Computed values

Within DFT (r2SCAN), orthorhombic CrCo2 (space group Cmcm, no. 63) is found to have a volume per atom of 10.3 Å3/atom.
Within PET-OMat-S+D3(BJ) (machine-learned potential), rhombohedral C4Cl3CoO4Pb (space group R3, no. 146) is found to have a volume per atom of 20.8 Å3/atom.
hafnon (HfSiO4) was studied in MACE-MPA-0 (machine-learned potential), where its volume per atom equals 11.0 Å3/atom. As measured, HfSiO4 (I41/amd) has a volume of 10.73 Å³/atom (diffraction).
cubic Cu3SbS4 (space group P-43m, no. 215) was studied in DFT-PBEsol, where its volume per atom equals 19.2 Å3/atom. Experimentally, Cu3SbS4 (I-42m) has a volume of 19.55 Å³/atom (diffraction).
Sr2RhAl (space group R3m) was studied in PET-OMat-S (machine-learned potential), where its volume per atom equals 33.5 Å3/atom.
Nb3Rh (space group Pm-3n) was studied in DFT-PBEsol, where its volume per atom equals 16.6 Å3/atom. As measured, Nb3Rh (Pm-3n) has a volume of 16.73 Å³/atom (diffraction).
Within hybrid DFT (HSE06), orthorhombic Lu5BiSe4 (space group Immm, no. 71) is found to have a volume per atom of 23.8 Å3/atom.
orthorhombic TaNi3 was studied in DFT (r2SCAN), where its volume per atom equals 12.0 Å3/atom. In experiments on TaNi3 (Pmmn), the volume is 12.22 Å³/atom (diffraction).
tetragonal Cu7Al (space group I4/mmm, no. 139) was studied in HSE12, where its volume per atom equals 12.2 Å3/atom.
Within N12, orthorhombic Au3InSb2 (space group Cmcm, no. 63) (-1% [100] uniaxial strain) is found to have a volume per atom of 23.0 Å3/atom.
Within BEEF-vdW, rhombohedral Ti2FeCoSb2 (space group R3m, no. 160) is found to have a volume per atom of 17.4 Å3/atom.
tetragonal FeRh2Ga3 (space group P4/mmm, no. 123) was studied in DFT-PBEsol, where its volume per atom equals 12.8 Å3/atom.
Within DFT-PBEsol, tetragonal Ti4Mn3Fe (space group I4/mmm, no. 139) (+1.6% [001] uniaxial strain) is found to have a volume per atom of 12.7 Å3/atom.
Within rev-vdW-DF2, orthorhombic BrI (space group Cmcm, no. 63) ((001)-plane biaxial strain: -2%) (remark: doubtful: it relaxed to a cell whose proportions differ from the given one's by over 8%) is found to have a volume per atom of 35.1 Å3/atom.
trigonal W2Mo2SeTe7 (space group P3m1, no. 156) was studied in rev-vdW-DF2, where its volume per atom equals 24.8 Å3/atom.
orthorhombic Hg3ZnS2Se2 (space group Cmm2, no. 35) (-2% [100] uniaxial strain) was studied in PET-OMat-S+D3(BJ) (machine-learned potential), where its volume per atom equals 25.7 Å3/atom.
Cu4ZnHgGe2S2Se6 (space group Cm) (+1.5% biaxial strain in the (001) plane) was studied in DFT-PBEsol, where its volume per atom equals 21.6 Å3/atom.
Within DFT-PBEsol, rhombohedral TaNbV2C3 (space group R3m, no. 160) is found to have a volume per atom of 10.9 Å3/atom.
double perovskite LiLa2RuO6 (+2% [100] uniaxial strain) was studied in DFT (r2SCAN), where its volume per atom equals 12.3 Å3/atom. Measurements on unstrained LiLa2RuO6 (P21/c) find a volume of 12.20 Å³/atom (diffraction).
hexagonal ordered Ta0.5Nb0.5Ir3 (space group P-6m2, no. 187) ((0001)-plane biaxial strain: +4.5%) was studied in DFT-PBEsol, where its volume per atom equals 15.6 Å3/atom.
monoclinic Pd3CoPtNi5 (space group Pm, no. 6) ((001)-plane biaxial strain: +3%) was studied in DFT-PBEsol, where its volume per atom equals 12.6 Å3/atom.
Within DFT-PBEsol, Cd2Zn3Te2O3 (space group P1) is found to have a volume per atom of 18.4 Å3/atom.
Within CHGNet 0.3.0 (machine-learned potential), CuAu-ordered InGaP2 (space group P-4m2) (+1.2% biaxial strain in the (001) plane) is found to have a volume per atom of 23.1 Å3/atom.
Within DFT-PBEsol, tetragonal LiLa2AgO2Te2 (space group P-4m2, no. 115) is found to have a volume per atom of 21.1 Å3/atom.
Within LAK, TiV2Cr (space group Fm-3m) is found to have a volume per atom of 14.1 Å3/atom.
Ga3NP2 (space group P3m1) was studied in DFT-PBEsol, where its volume per atom equals 17.1 Å3/atom.
Within PET-OMat-S (machine-learned potential), LaMnSbO6 (space group P312) (at 9 GPa) is found to have a volume per atom of 12.8 Å3/atom.
Mg2Ni (space group Fm-3m) was studied in rVV10, where its volume per atom equals 19.3 Å3/atom. In experiments on Mg2Ni (P6222), the volume is 17.25 Å³/atom (diffraction).
Within DFT-PBEsol, rhombohedral Ag4Sn3Se8 (space group R-3m, no. 166) is found to have a volume per atom of 24.2 Å3/atom.
Within r2SCAN+SOC, kotulskite (PdTe) (space group P63/mmc) is found to have a volume per atom of 21.8 Å3/atom. Experiment gives it a volume of 21.17 Å³/atom (diffraction).
trigonal PbBi2O6 (space group P-31m, no. 162) was studied in WC, where its volume per atom equals 16.3 Å3/atom.
Within PET-OMat-S (machine-learned potential), orthorhombic Mn5Pt (space group Cmmm, no. 65) is found to have a volume per atom of 12.8 Å3/atom.